DFT results

crystal & space group & case & theory & remark & result & experiment \\
\hline
Fe$_{3}$In & Pm$\bar{3}$m & - & PET-OMat-S (machine-learned potential) & - & lowest zone-centre optic mode frequency (negative when imaginary) 116.7 cm^-1 & - \\
Na$_{4}$TiP$_{2}$O$_{9}$ & Cmme & sheared by +2.25% between the [010] and [100] axes & r²SCAN & - & calculated lowest direct bandgap 3.287 eV & - \\
C$_{7}$Sn & P3m1 & - & GFN1-xTB (tight binding) & doubtful: the cell is unstable against strain in DFT & B$_{0}$ 355 GPa & - \\
Ta$_{3}$C$_{2}$Si & P6$_{3}$/mmc & - & LDA & doubtful: it includes the strain energy of another functional's geometry & E$_{f}$ -0.6 eV/atom & - \\
half-Heusler MgPtSb & - & - & LDA & - & volume per atom 21 Å³/atom & - \\
CaMnAsBi & I4/mmm & - & PET-OMat-S (machine-learned potential) & - & B$_{0}$ 44 GPa & - \\
La$_{2}$ScAlO$_{6}$ & R$\bar{3}$ & - & GGA-PBEsol & doubtful & electron effective mass m* 2.35 m₀ & - \\
Ba$_{2}$TiSnO$_{6}$ & Fm$\bar{3}$m & - & GGA-PBEsol & - & cell length a 8.094 Å; mass per unit volume 6.729 g/cm³; average nearest-neighbor distance 2.160 Å; shortest bond length from Ti to its first coordination sphere 1.971 Å; longest Ti bond length in the first coordination shell 1.971 Å & - \\
MnCoPt$_{6}$ & P4mm & - & vdW-DF-cx & - & magnetization M 0.0 μ_B/atom & - \\
NiO (nickelous oxide) & R$\bar{3}$m & - & GGA-PBEsol & - & cell length a 2.925 Å; c 7.077 Å; mass per unit volume 7.098 g/cm³; average nearest-neighbor distance 2.060 Å & a = 4.18 Å (NaCl type, rhombohedrally distorted), density 6.853 g/cm³ (trigonal, 300 K, X-ray density) \\
Cu$_{2}$GaAlO$_{4}$ & P2/m & under an applied pressure of 7.5 GPa & GGA-PBE & - & calculated electronic band gap 1.5 eV & CuAl0.5Ga0.5O2 (alloy, R-3m) at ambient pressure: band gap 2.84 eV (optical absorption) \\
TiSi (titanium monosilicide) & Cmmm & (001)-plane biaxial strain: +4.5%, cell clamped out of plane & LDA & - & electronic density of states near the Fermi level (within about 0.2 eV) 0.622 states/eV per atom; E$_{strain}$ 47.66 meV atom⁻¹; average of the two in-plane principal stresses (tension taken as positive) 11.27 GPa & - \\
NbTa3Si4 & Pmm2 & - & PET-OMat-S (machine-learned potential) & - & E$_{f}$ -0.3 eV/atom & - \\
RuCoNi$_{2}$Si$_{8}$ & R$\bar{3}$m & biaxially strained by +2.4% in the (11$\bar{2}$0) plane & GGA-PBE & - & c 39.23 Å; mass per unit volume 4.982 g/cm³; average nearest-neighbor distance 2.360 Å; shortest bond length from Si to its first coordination sphere 2.326 Å; longest Si bond length in the first coordination shell 3.110 Å; perpendicular strain ε$_{⊥}$ along the (11$\bar{2}$0) normal -2.530 % & - \\
LiAgCl$_{2}$ & R$\bar{3}$m & -1.6% uniaxial strain parallel to [1$\bar{1}$00] & GGA-PBEsol & - & cell length a 3.681 Å; c 18.58 Å; mass per unit volume 4.199 g/cm³; average nearest-neighbor distance 2.583 Å; shortest bond length from Ag to its first coordination sphere 2.713 Å; longest Ag bond length in the first coordination shell 2.726 Å & - \\
RbO & P6$_{3}$/mmc & - & HSE06@PBE & - & calculated lowest direct bandgap 4.278 eV & - \\
GaInSb$_{2}$ & P3m1 & - & PET-OMAD-S (machine-learned potential) & - & stiffness matrix element C44 18.97 GPa; Poisson's ratio (Hill) 0.290; empirically estimated Vickers hardness 3.227 GPa; isotropic aggregate V$_{P}$ 3.580 km s⁻¹; transverse wave speed c$_{T}$ in a polycrystalline solid 1.948 km s⁻¹; Debye temperature derived from elastic moduli 204.7 K & - \\
WP (tungsten monophosphide) & P$\bar{6}$m2 & - & GGA-PBEsol & - & stiffness matrix element C13 187.0 GPa; stiffness matrix element C33 549.0 GPa; stiffness matrix element C44 190.7 GPa & - \\
TiVC$_{2}$ & R$\bar{3}$m & biaxially strained by +2% in the (11$\bar{2}$0) plane & r²SCAN & - & volume per atom 10 Å³/atom & - \\
hexagonal PtPb & - & - & GGA-PBEsol & - & volume per atom 22 Å³/atom & volume 21.49 Å³/atom (diffraction) \\
K$_{2}$PdAgF$_{6}$ & Fm$\bar{3}$m & - & GGA-PBEsol & - & electronic density of states near the Fermi level (within about 0.2 eV) 0.365 states/eV per atom & - \\
Mn2SbBr & R3m & - & rev-vdW-DF2 & - & E$_{f}$ 0.0 eV/atom & - \\
K2MnP2O7 & P-421m & - & PBE+U & - & volume per atom 16 Å³/atom & - \\
SnWS2Se2 & P2/m & - & PET-MAD-S 1.6 (machine-learned potential) & doubtful: it includes the strain energy of another functional's geometry & E$_{f}$ -0.4 eV/atom & - \\